DFT (r2SCAN) run on intermetallic Pd7CuAg4 in P-3m1 finished: volume = 15.3 Å³/atom
r2SCAN+U run on NaNiScF6 (sodium nickel scandium fluoride) in P-31c finished: volume = 13.1 Å³/atom
DFT (r2SCAN) run on intermetallic Pd3Au2Al in Cmmm finished: volume = 15.5 Å³/atom
DFT (r2SCAN) run on ScPd2In7 in I4/mmm finished: volume = 22.1 Å³/atom
r2SCAN+rVV10 run on Sr6N2Po3 in I4/mmm finished: volume = 31.7 Å³/atom
r2SCAN+rVV10 run on FrYTe4 (francium yttrium telluride) in P4/nbm finished: volume = 37.6 Å³/atom
DFT (r2SCAN) run on PdInSn in Fmmm finished: volume = 20.6 Å³/atom
r2SCAN+rVV10 run on C6H16Cl2N2O3 in P21 finished: volume = 9.7 Å³/atom; vs measured: volume 9.85 Å³/atom (100 K, diffraction)
DFT (r2SCAN) run on intermetallic Sc3Zr2Bi3 in P63/mcm finished: volume = 24.2 Å³/atom
r2SCAN+rVV10 run on C2H9N4O5P in P-1 finished: volume = 9.2 Å³/atom
r2SCAN+rVV10 run on tetragonal pentaerythritol (C5H12O4) finished: volume = 7.2 Å³/atom; vs measured: volume 7.49 Å³/atom (15 K, diffraction)
r2SCAN+rVV10 run on BaAgAs (barium silver arsenide) in P63/mmc finished: volume = 27.3 Å³/atom; vs measured: volume 27.32 Å³/atom (diffraction)
DFT (r2SCAN) run on Ni6S5 (nickel sulfide) in Cmc21 finished: volume = 14.1 Å³/atom
DFT (r2SCAN) run on Pa4AmO10 (protactinium americium oxide) in R-3m finished: volume = 13.6 Å³/atom
r2SCAN+rVV10 run on Na2LaScTe4 (sodium lanthanum scandium telluride) in P2/m finished: volume = 31.4 Å³/atom
DFT (r2SCAN) run on SrNiRhSb2 (strontium nickel rhodium antimonide) in P4/nmm finished: volume = 21.2 Å³/atom